We ran r2SCAN meta-GGA on tetragonal Hg₂Mn₂Ni (space group I4/mmm) (remark: the magnetic order is undecided) and found that its net magnetization is 1.82 Bohr magnetons per atom.
We ran r2SCAN meta-GGA on hexagonal Co₃Fe₃LiP₄ (space group P-6m2) and found that its net magnetization is 0.00 Bohr magnetons per atom.
We ran r2SCAN+U on monoclinic BaCoO₂ (space group P2₁/c) and found that its net magnetization is 0.00 Bohr magnetons per atom.
When tetragonal SbSi₇ (space group I-42m) is calculated with DFT (PBE), the net magnetization is 0.00 Bohr magnetons per atom.
When monoclinic I₅Lu₇Te₈ (space group Cm) is calculated with r2SCAN+D4, the net magnetization is 0.00 Bohr magnetons per atom.
We ran r2SCAN meta-GGA on hexagonal FeSe and found that its net magnetization is 0.00 Bohr magnetons per atom.
We ran DFT (PBE) on monoclinic Gd₂S₄Zn (space group Pc) and found that its net magnetization is 0.00 Bohr magnetons per atom.
We ran r2SCAN+rVV10 on orthorhombic HoLuS₃ (space group Cmcm) (remark: 4f moments left out) and found that its net magnetization is 0.00 Bohr magnetons per atom.
When MoO2(OH) (space group Ama2) is calculated with r2SCAN+rVV10, the net magnetization is 0.00 Bohr magnetons per atom.
We ran r2SCAN+rVV10 on rhombohedral Mo₃SeTe₃ (space group R-3) and found that its net magnetization is 0.00 Bohr magnetons per atom.
When Ba2MnReO6 (space group R-3m) is calculated with r2SCAN+U (remark: the magnetic order is undecided), the net magnetization is 0.20 Bohr magnetons per atom. In experiments on Ba2MnReO6 (Fm-3m), the saturation moment per atom is 0.391 μB.
We ran DFT (PBE) on orthorhombic AgCa₃ (space group Pnma) and found that its net magnetization is 0.00 Bohr magnetons per atom.
When triclinic Cs₂O₉Os₂ (space group P1) is calculated with r2SCAN meta-GGA, the net magnetization is 0.00 Bohr magnetons per atom.
We ran r2SCAN meta-GGA on triclinic MgO₇S₂ (space group P-1) and found that its net magnetization is 0.00 Bohr magnetons per atom.
We ran r2SCAN meta-GGA on trigonal B₂C₂Li₃Mg (space group P3m1) and found that its net magnetization is 0.00 Bohr magnetons per atom.
When hexagonal AsGeH₃O₆ (space group P6₃) is calculated with r2SCAN meta-GGA, the net magnetization is 0.00 Bohr magnetons per atom.
We ran r2SCAN+rVV10 on monoclinic Cl₁₃Fe₃K₃ (space group P2) (remark: the magnetic order is undecided) and found that its net magnetization is 0.21 Bohr magnetons per atom.
When monoclinic CrLi₂Mn₃O₈ (space group C2/m) is calculated with r2SCAN+U, the net magnetization is 0.50 Bohr magnetons per atom.
When orthorhombic Cu₂RaSnTe₄ (space group I222) is calculated with r2SCAN+rVV10, the net magnetization is 0.00 Bohr magnetons per atom.
We ran r2SCAN+rVV10 on Ge2SeI2 (space group R-3m) and found that its net magnetization is 0.00 Bohr magnetons per atom.
When orthorhombic AgBaO₅Ru (space group Imma) is calculated with r2SCAN meta-GGA, the net magnetization is 0.30 Bohr magnetons per atom.
When ThPt3B (space group P4mm) is calculated with r2SCAN meta-GGA, the net magnetization is 0.00 Bohr magnetons per atom.
When cubic BaO₈Pb₄W (space group F-43m) is calculated with r2SCAN meta-GGA, the net magnetization is 0.00 Bohr magnetons per atom.
We ran r2SCAN+U on orthorhombic Fe₅NaO₈ (space group Pmna) and found that its net magnetization is 0.36 Bohr magnetons per atom.
We ran r2SCAN meta-GGA on orthorhombic IrSbYb (space group Pnma) and found that its net magnetization is 0.09 Bohr magnetons per atom.
When GdScGe (space group I4/mmm) is calculated with r2SCAN meta-GGA, the net magnetization is 2.68 Bohr magnetons per atom. Experimentally, it has a net moment of 2.37 μB/atom (from the magnetisation at 70 kOe).
When BSF (space group Amm2) is calculated with rev-vdW-DF2, the net magnetization is 0.00 Bohr magnetons per atom.
When orthorhombic HfO₃Sn (space group Pnma) is calculated with r2SCAN meta-GGA, the net magnetization is 0.00 Bohr magnetons per atom.
When AcCoO3 (space group Imma) is calculated with HSE06 hybrid DFT, the net magnetization is 0.00 Bohr magnetons per atom.
When BaPd2Pb2 (space group I4/mmm) is calculated with r2SCAN meta-GGA, the net magnetization is 0.00 Bohr magnetons per atom.
When orthorhombic EuO₄S (space group Cmcm) is calculated with r2SCAN+rVV10 (remark: the magnetic order is undecided), the net magnetization is 1.17 Bohr magnetons per atom.
We ran r2SCAN meta-GGA on tetragonal NiSTh (space group P4/nmm) and found that its net magnetization is 0.00 Bohr magnetons per atom.